Simulation summary

HfZrGa2 (space group C2), -1.5% biaxial strain in the (100) plane by r²SCAN => V/N 18.3 Å³ per atom
Ba2SrCu3As3 (space group R32), R32 order with 42% unlike pairs by PET-OMat-S (machine-learned potential) => V/N 24.8 Å³ per atom
NiAs-type titanium monotelluride by r²SCAN => V/N 21.3 Å³ per atom [experiment: volume 20.34 Å³/atom (diffraction)]
Ta6W5Nb (space group Immm) by HSE => V/N 16.9 Å³ per atom
ZrTiMn2Cu8Ga4 (space group I4/mmm) by PET-OMat-S (machine-learned potential) => V/N 13.8 Å³ per atom
C4H5F3O3 (space group P-1), at 1.5 GPa by r²SCAN+D3(BJ) => V/N 8.8 Å³ per atom [experiment: C4H5F3O3 (P-1) at ambient pressure: volume 9.98 Å³/atom (100 K, diffraction)]
CdMgS2 (space group Cmc21) by HSE => V/N 22.4 Å³ per atom
Fr2PdF5 (space group P4/mmm), -1% biaxial strain in the (001) plane by GGA-PBEsol => V/N 22.2 Å³ per atom
pyrite-type palladium diselenide, at 4 GPa by rMS-RPBEl => V/N 19.2 Å³ per atom [experiment: PdSe2 (Pbca) at ambient pressure: volume 21.20 Å³/atom (diffraction)]
ScTaO4 (space group P21212) by GGA-PBEsol => V/N 11.6 Å³ per atom
Ge10SiC (space group Cm), at 2 GPa by PET-OMAD-S (machine-learned potential) => V/N 19.9 Å³ per atom
VRu4Ge3 (space group I4/mmm) by SCAN => V/N 13.3 Å³ per atom
Ga3B3As4Sb2 (space group P3m1) by GGA-PBEsol => V/N 19.6 Å³ per atom
NaLi2AgI4 (space group Aem2) by GGA-PBEsol => V/N 34.8 Å³ per atom
TiCo5 (space group F-43m), +0.75% biaxial strain in the (001) plane by r²SCAN (remark: doubtful) => V/N 11.9 Å³ per atom
sulfur dioxide (space group P42/mnm) by rev-vdW-DF2 => V/N 10.4 Å³ per atom [experiment: SO2 (Aea2): volume 18.45 Å³/atom (143 K, diffraction)]
Sc5In2N7 (space group C2/m), C2/m order with 48% unlike pairs by PET-OMAD-S (machine-learned potential) => V/N 11.5 Å³ per atom
Zn3STe2 (space group C222), -2.25% biaxial strain in the (001) plane by HSE => V/N 22.6 Å³ per atom
Mg2CdI6 (space group C2/m) by r²SCAN+D3(BJ) => V/N 35.1 Å³ per atom
CaVSe3 (space group Pnma) by HSEsol => V/N 21.1 Å³ per atom
MnBeSeTe (space group P3m1) by GGA-PBEsol => V/N 22.7 Å³ per atom
Pb2SnZnS4 (space group Pm), at 8 GPa by r²SCAN => V/N 23.1 Å³ per atom
HfSe (space group P63/mmc) by PET-OMat-S (machine-learned potential) => V/N 19.3 Å³ per atom
Pb2Zn2SeTe3 (space group P-4m2) by HSE => V/N 35.0 Å³ per atom